Within DFT-PBE, Ti4CdAlC2 (P-6m2) is found to have a lattice constant a of 3.082 Å, a lattice constant c of 14.15 Å, a density of 5.062 g/cm³ and a mean distance to the nearest neighbour of 2.329 Å.

HfVO4 (Cmmm) (+2.25% uniaxial strain along [001]) was studied in DFT-PBE, where its net moment equals 0.17 μB per atom.

Within DFT-PBEsol, trigonal C$_{6}$Ta$_{4}$VW (P3m1) is found to have a density of states within about 0.4 eV of the Fermi level of 0.382 states/eV per atom.

BiVC2 (P63mc) (-2.4% biaxial strain in the (0001) plane) was studied in PBE+D3(BJ), where its volume equals 16.0 Å³ per atom.

Within EAM (force field), cubic Ag$_{3}$Pt (Pm$\bar{3}$m) (+0.75% biaxial strain in the (001) plane) is found to have an energy relative to the unstrained cell of 0.654 meV/atom and a mean in-plane stress, positive in tension of 0.856 GPa.

HGaO2 (Pnnm) was studied in MACE-MPA-0 (machine-learned potential), where its volume equals 8.0 Å³ per atom. Experiment gives HGaO2 (Pnma) a volume of 8.22 Å³/atom (293 K, diffraction).

rock-salt SnSe (Fm-3m) was studied in DFT-PBEsol, where its lattice constant a equals 5.938 Å, its density equals 6.272 g/cm³ and its mean distance to the nearest neighbour equals 2.969 Å. Experimentally, SnSe (Fm-3m) has a = 6.02 Å (cF8). Experimentally, SnSe (orthorhombic distorted rock salt, Pnma) has a density of 6.18 g/cm³ (300 K).

trigonal Se (P3221) (-1.5% uniaxial strain along [11-20]) was studied in r2SCAN+D3(BJ) (remark: doubtful), where its hole mass (harmonic mean over directions) equals 0.380 m_e. Experimentally, unstrained Se (trigonal, P3121) has a hole mass of 1.4 m_e (density-of-states).

trigonal CuIn$_{3}$Ni (P3m1) was studied in DFT-PBE, where its energy of formation equals -0.07 eV per atom.

Within GFN1-xTB (tight binding), Ge5Si11 (Pm) (+0.5% biaxial strain in the (001) plane) is found to have a calculated smallest direct gap of 0.410 eV.

orthorhombic Ag$_{6}$Al$_{8}$CuPt (Pmmm) (on the lattice of PtNi6CuAl8) was studied in DFT (LDA), where its mean distance to the nearest neighbour equals 2.464 Å and its mean distance from the Ag site to its 8 nearest neighbours equals 2.515 Å.

rhombohedral BiNaO$_{3}$ (R3c) was studied in DFT-PBEsol (remark: doubtful; without LO-TO splitting), where its top optical phonon equals 584 cm⁻¹.

cubic As$_{4}$La$_{3}$Pd$_{3}$ (I$\bar{4}$3d) was studied in MACE-MPA-0 (machine-learned potential), where its longitudinal speed of sound in a polycrystal equals 3.465 km/s, its transverse speed of sound in a polycrystal equals 1.452 km/s and its elastic Debye temperature equals 172.3 K.

Mo3ReS8 (P-6m2) ([1-100]–[11-20] shear strain: +4.5%) was studied in PBE+D3(BJ), where its mean distance to the nearest neighbour equals 2.382 Å, its shortest distance from S to its first shell of neighbours equals 2.382 Å and its longest distance from S to its first shell of neighbours equals 2.417 Å.

trigonal Ga$_{2}$H$_{2}$Pb (P$\bar{3}$m1) was studied in SCAN, where its energy of formation equals 0.26 eV per atom.

O3-type CrNaS$_{2}$ was studied in DFT-PBEsol, where its energy of formation equals -0.96 eV per atom.